At the SevenNet-0 (machine-learned potential) level, Co7LiCu4 (Pmm2) (remark: without LO-TO splitting) shows a highest zone-center phonon of 489 cm⁻¹.

At the PET-OMat-S (machine-learned potential) level, LiUFe4Sb4 (Cmmm) (remark: without LO-TO splitting) shows a highest zone-center phonon of 230 cm⁻¹.

According to AM05, Au5In (R32) (remark: without LO-TO splitting) has a highest zone-center phonon of 160 cm⁻¹.

At the EAM (force field) level, Co3PtNi4 (Cm) (remark: without LO-TO splitting) shows a highest zone-center phonon of 308 cm⁻¹.

At the rVV10 level, C6H8FNS2 (P41) (remark: without LO-TO splitting) shows a highest zone-center phonon of 3298 cm⁻¹.

At the PET-OMat-S (machine-learned potential) level, BaCdIn (C2/m) (remark: without LO-TO splitting) shows a highest zone-center phonon of 116 cm⁻¹.

At the PET-OMat-S (machine-learned potential) level, NiCr2TiSe6 (R3) (remark: without LO-TO splitting) shows a highest zone-center phonon of 259 cm⁻¹.

At the PBEsol level, RbNaIrF6 (P312) (remark: without LO-TO splitting) shows a highest zone-center phonon of 593 cm⁻¹.

According to rVV10, CS2 (Cmce) (at 2 GPa) (remark: without LO-TO splitting) has a highest zone-center phonon of 1514 cm⁻¹. Experimentally, CS2 (Cmce) at ambient pressure has a highest zone-centre phonon of 1530 cm⁻¹ (ATR infrared).

According to HISS, TaPd2Au (I4/mmm) (remark: without LO-TO splitting) has a highest zone-center phonon of 204 cm⁻¹.

At the PBEsol level, CaZnSe2 (I-42d) (remark: without LO-TO splitting) shows a highest zone-center phonon of 235 cm⁻¹.

At the MACE-MPA-0 (machine-learned potential) level, Hf2NbGeO8 (Cmmm) (remark: without LO-TO splitting) shows a highest zone-center phonon of 695 cm⁻¹.

According to MACE-MPA-0+D3(BJ) (machine-learned potential), CsRbI2O6 (Pm) (remark: without LO-TO splitting) has a highest zone-center phonon of 765 cm⁻¹.

According to PBEsol, Ir8Li3ZnGe4 (I4/mmm) (remark: without LO-TO splitting) has a highest zone-center phonon of 482 cm⁻¹.

According to r2SCAN, SrPdAl (P-62m) (remark: without LO-TO splitting) has a highest zone-center phonon of 293 cm⁻¹.

According to PBEsol, Na5CuO2Te (P4/mmm) (remark: without LO-TO splitting) has a highest zone-center phonon of 645 cm⁻¹.